Task: estimate the GGA-PBEsol result for Sb2TeO6 (space group Cmce, orthorhombic).
Answer: atomic volume 13.2 Å³ per atom

Task: estimate the rVV10 result for C8O4Se2 (space group Pnnm) (at 0.5 GPa).
Answer: atomic volume 14.3 Å³ per atom
As measured, C8O4Se2 (Pnnm) at ambient pressure has a volume of 15.39 Å³/atom (diffraction).

Task: estimate the r²SCAN result for Cd7BeS6Se2 (space group P3m1, trigonal) (-2% isotropic strain within the (11-20) plane).
Answer: atomic volume 24.5 Å³ per atom

Q: What does MACE-MPA-0 (machine-learned potential) give for Pd5Ag2As (space group I4/mmm) (remark: doubtful: it relaxed to a cell whose proportions differ from the given one's by over 8%)?
A: The atomic volume is 16.0 Å³ per atom.

Q: What does rev-vdW-DF2 give for hydrogen bromide phase III (+2.4% isotropic strain within the (001) plane)?
A: The atomic volume is 22.6 Å³ per atom.
Measurements on unstrained HBr (Cmc21) find a volume of 23.36 Å³/atom (diffraction).

Q: What does TPSS give for hcp magnesium metal?
A: The atomic volume is 22.7 Å³ per atom.
As measured, it has a volume of 23.79 Å³/atom (diffraction).

Task: estimate the GGA-PBEsol result for ZrRu6Si5 (space group Cmmm, orthorhombic).
Answer: atomic volume 13.0 Å³ per atom

Task: estimate the SevenNet-l3i5 (machine-learned potential) result for MgPb3Sn2Se6 (space group P3m1, trigonal) (under uniaxial strain of -2% in the [11-20] direction).
Answer: atomic volume 27.6 Å³ per atom

Q: What does PET-OMat-S (machine-learned potential) give for VCu3 (space group Pmmn, orthorhombic)?
A: The atomic volume is 12.2 Å³ per atom.

Q: What does PET-OMat-S (machine-learned potential) give for Pt3AgCu4 (space group P2/m, monoclinic)?
A: The atomic volume is 14.1 Å³ per atom.

Q: What does PET-OMat-S (machine-learned potential) give for Ti3Se4 (space group C2/m) (+0.75% uniaxial strain along [001])?
A: The atomic volume is 19.9 Å³ per atom.

Q: What does HSE give for AgZn2GaS4 (space group Fmm2)?
A: The atomic volume is 20.8 Å³ per atom.

Task: estimate the rev-vdW-DF2 result for TaAs (tantalum monoarsenide) (space group P63/mmc, hexagonal).
Answer: atomic volume 21.7 Å³ per atom

Task: estimate the r2SCAN+rVV10 result for RuSe4 (space group C2/m, monoclinic) (+3% isotropic strain within the (001) plane).
Answer: atomic volume 22.1 Å³ per atom

Task: estimate the GGA-PBEsol result for Ba2SrCaS4 (space group P2/m, monoclinic).
Answer: atomic volume 28.0 Å³ per atom

Q: What does GGA-PBEsol give for Mo2Ir3Co3 (space group Pm) (+0.5% uniaxial strain along [100])?
A: The atomic volume is 12.8 Å³ per atom.

Task: estimate the r²SCAN result for VCo2Ge (space group Fm-3m).
Answer: atomic volume 11.7 Å³ per atom

Task: estimate the r²SCAN result for Cu2SnTe3 (space group Imm2) (at 3 GPa).
Answer: atomic volume 27.3 Å³ per atom

Task: estimate the GGA-PBEsol result for ZrTe (zirconium monotelluride) (space group I41md, tetragonal).
Answer: atomic volume 23.3 Å³ per atom
In experiments on ZrTe (P-6m2), the volume is 23.68 Å³/atom (diffraction).

Task: estimate the BEEF-vdW result for CuIn3As2S2 (space group P-4m2, tetragonal).
Answer: atomic volume 26.1 Å³ per atom

Task: estimate the GGA-PBEsol result for ε-dititanium nitride (space group P42/mnm, tetragonal) (under uniaxial strain of -4.5% in the [001] direction).
Answer: atomic volume 11.7 Å³ per atom
As measured, unstrained Ti2N (P42/mnm) has a volume of 12.37 Å³/atom (diffraction).

Q: What does GGA-PBEsol give for NaBrF6 (space group R-3m, rhombohedral)?
A: The atomic volume is 15.5 Å³ per atom.

Q: What does OFR2 give for Y2O (space group I41/amd, tetragonal)?
A: The atomic volume is 19.7 Å³ per atom.

Task: estimate the GGA-PBEsol result for VNi5 (space group C2/m, monoclinic).
Answer: atomic volume 10.6 Å³ per atom